DFT results

In experiments on HoBi2O4Cl (P4/mmm), the volume is 16.46 Å³/atom (diffraction). With Hartree-Fock, we obtain for HoBi2O4Cl [P4/mmm] a volume of 18 A^3/atom.

With DFT (LDA), we obtain for SrB2PtO6 [R-3] a volume of 11 A^3/atom.

Calculations on SrZrSbAsO8 [Cm] with DFT (r2SCAN) yield a volume of 16 A^3/atom.

With SG4, we obtain for Ta4IrCu3 [Pmmm] (+1.5% [010] uniaxial strain) a volume of 15 A^3/atom.

With DFT-PBEsol, we obtain for Al2LaSi2 [P4/mmm] a volume of 19 A^3/atom.

Calculations on CaZn [Cmcm] with DFT-PBEsol yield a volume of 25 A^3/atom.

With DFT-PBEsol, we obtain for MnFeGa [Pnma] a volume of 12 A^3/atom.

With SCAN, we obtain for Ti2WAl [P4/mmm] a volume of 16 A^3/atom.

Calculations on WTa [Cmm2] with DFT-PBEsol yield a volume of 17 A^3/atom.

Calculations on In5SbTe9 [P31m] with SCAN+rVV10 yield a volume of 32 A^3/atom.

Calculations on CdRu2P [Cmcm] with MACE-MPA-0 (machine-learned potential) (remark: doubtful: it relaxed to a cell whose proportions differ from the given one's by over 8%) yield a volume of 15 A^3/atom.

With AM05, we obtain for ScAu3O6 [P-1] a volume of 13 A^3/atom.

Calculations on BaVMnP2 [I-4m2] with DFT (r2SCAN) (remark: doubtful: the cells may be in different spin or electronic states, so their differences needn't come from the stated change) yield a volume of 21 A^3/atom.

With rVV10, we obtain for Kr [P63/mmc] a volume of 42 A^3/atom.

Calculations on NaLaZr2O6 [R3] (-1.5% [1-100] uniaxial strain) with PET-MAD-S 1.6 (machine-learned potential) yield a volume of 13 A^3/atom.

When NiGe (Pnma) is measured, the volume is 13.40 Å³/atom (diffraction). Calculations on NiGe [P63/mmc] with hybrid DFT (HSE06) yield a volume of 14 A^3/atom.

In the lab, C31H16Br2N9 (P-1) at ambient pressure shows a volume of 12.22 Å³/atom (293 K, diffraction). Calculations on C31H16Br2N9 [P-1] (pressurized to 1.5 GPa) with r²SCAN+D3(BJ) yield a volume of 11 A^3/atom.

With MACE-MPA-0 (machine-learned potential), we obtain for In4PAsSb2 [Aem2] a volume of 32 A^3/atom.

Calculations on NiVGe [I4/mmm] with DFT (r2SCAN) yield a volume of 13 A^3/atom.

With r²SCAN+D3(BJ), we obtain for C6H4ClNO [P2_1] (+2% biaxial strain parallel to (100)) a volume of 12 A^3/atom.

Calculations on YCuO3 [R-3c] (+0.8% biaxial strain parallel to (0001)) with hybrid DFT (HSE06) yield a volume of 11 A^3/atom.

Measurements on SrO (Fm-3m) find a volume of 17.01 Å³/atom (diffraction). With optB88-vdW, we obtain for rock-salt strontium oxide [Fm-3m] a volume of 17 A^3/atom.

Calculations on VFeAs2 [Pmc2_1] with DFT-PBEsol yield a volume of 14 A^3/atom.

With SOGGA, we obtain for WGaI6 [F-43m] a volume of 38 A^3/atom.

With hybrid DFT (HSE06), we obtain for RhCoRu2Ni2 [Cm] (pressurized to 4 GPa) (remark: doubtful) a volume of 13 A^3/atom.

Calculations on Zr6GaP2 [P-62m] with SevenNet-0 (machine-learned potential) yield a volume of 19 A^3/atom.

With DFT-PBEsol, we obtain for HfPtGe [Pnma] (+1.5% biaxial strain in the (010) plane) a volume of 17 A^3/atom.

Experimentally, unstrained Ni3Se4 (C2/m) has a volume of 16.79 Å³/atom (diffraction). With hybrid DFT (HSE06), we obtain for spinel trinickel tetraselenide (+1% biaxial strain parallel to (001)) a volume of 17 A^3/atom.

With r²SCAN-L, we obtain for CaCdPH [P6_3mc] a volume of 19 A^3/atom.

Calculations on Mg2STe [Pmc21] with vdW-DF3-opt2 yield a volume of 28 A^3/atom.

With PET-MAD-S 1.6+D3(BJ) (machine-learned potential), we obtain for Fr3HF2 [P-3m1] a volume of 30 A^3/atom.

With PET-MAD-S 1.6 (machine-learned potential), we obtain for B6NP5 [Pmm2] (+1.5% biaxial strain in the (001) plane) a volume of 11 A^3/atom.